LDA gives trigonal Cu$_{7}$Ni$_{2}$Sn$_{3}$ [P3m1, #156] (under 20 GPa pressure) a theoretical band gap of 0.00 eV.
PBEsol+U gives hexagonal O$_{2}$Ti [P6$_{3}$/mmc, #194] (under 2 GPa pressure) a theoretical band gap of 3.75 eV. Experimentally, O2Ti (phase not stated) at ambient pressure has a band gap of 3.2 eV (bulk).
HSE06 gives monoclinic N$_{6}$Sr [P2$_{1}$/m, #11] ([100] axis strained by +1.5%, remaining dimensions unchanged) a theoretical band gap of 5.19 eV.
r²SCAN gives InAl5As3P3 [P3m1] (-2.25% uniaxial strain along [11-20], other dimensions held) a theoretical band gap of 0.70 eV.
r²SCAN predicts that orthorhombic N$_{2}$Ti [Pnnm, #58] (in the RuN$_{2}$ lattice) has a theoretical band gap of 0.00 eV.
HISS gives MnNbSe3 [P21/m] (on the lattice of MnVSe3) a theoretical band gap of 0.00 eV.
HSE06 gives trigonal Bi$_{2}$S$_{3}$ [P31c, #159] (+1.6% (0001) biaxial strain) a theoretical band gap of 1.81 eV. Experimentally, unstrained Bi2S3 (orthorhombic, Pnma) has a band gap of 1.3 eV.
HSE06 gives monoclinic Cd$_{4}$Cu$_{2}$OS$_{5}$ [C2/m, #12] (under 10 GPa pressure) a theoretical band gap of 0.00 eV.
PBEsol gives rhombohedral CoFe$_{4}$Sn$_{2}$ [R$\bar{3}$m, #166] a theoretical band gap of 0.00 eV.
r²SCAN predicts that triclinic AuLuPd$_{3}$ [P1, #1] (P1 ordering, 39% unlike pairs) has a theoretical band gap of 0.00 eV.
BEEF-vdW gives monoclinic Br$_{6}$C$_{6}$ [P2$_{1}$/c, #14] a theoretical band gap of 2.53 eV.
LDA gives monoclinic Mo$_{3}$V$_{2}$W$_{2}$ [C2/m, #12] (-2.25% (001) biaxial strain) a theoretical band gap of 0.00 eV.
optB88-vdW predicts that orthorhombic CO$_{2}$ [Pbcn, #60] (under 2 GPa pressure) has a theoretical band gap of 6.65 eV.
HSE06 predicts that monoclinic As$_{2}$W [C2/m, #12] (+1.6% (001) biaxial strain) has a theoretical band gap of 0.00 eV.
LAK predicts that tetragonal CsMnO$_{4}$Rb$_{2}$ [I$\bar{4}$2m, #121] (under 1.5 GPa pressure) has a theoretical band gap of 2.14 eV.
vdW-DF-cx predicts that tetragonal CLaOs$_{2}$Zn$_{2}$ [P4/mmm, #123] has a theoretical band gap of 0.00 eV.
HSE06 predicts that rhombohedral AlCoSr$_{2}$ [R3m, #160] (in the Sr$_{2}$PdAl lattice) has a theoretical band gap of 0.00 eV.
HSE06+D3 predicts that MoSe2 [P-6m2] (at 1.5 GPa) has a theoretical band gap of 1.71 eV. Measurements on MoSe2 (P-6m2) find an optical gap of 1.64 eV (film, 1 layer, 12 K, micro-photoluminescence).
r²SCAN gives rhombohedral BaH$_{3}$Ra$_{2}$Sc$_{3}$Si$_{3}$ [R3, #146] a theoretical band gap of 1.12 eV.
r²SCAN gives tetragonal Co$_{4}$Ge$_{3}$Ti [I4/mmm, #139] (+1.2% (001) biaxial strain) a theoretical band gap of 0.00 eV.
HSE06 gives tetragonal ordered Ge$_{0.5}$Sn$_{0.5}$TiC [I$\bar{4}$m2, #119] (remark: doubtful) a theoretical band gap of 0.22 eV.
vdW-DF-cx gives monoclinic CoNi$_{2}$Se$_{4}$ [C2/m, #12] (+0.5% (010) biaxial strain) a theoretical band gap of 0.00 eV.
r2SCANh gives In4PAsSb2 [Aem2] a theoretical band gap of 0.49 eV.
r²SCAN predicts that Ru5NiSi6 [C2/m] (+2% uniaxial strain along [010], other dimensions held) has a theoretical band gap of 0.00 eV.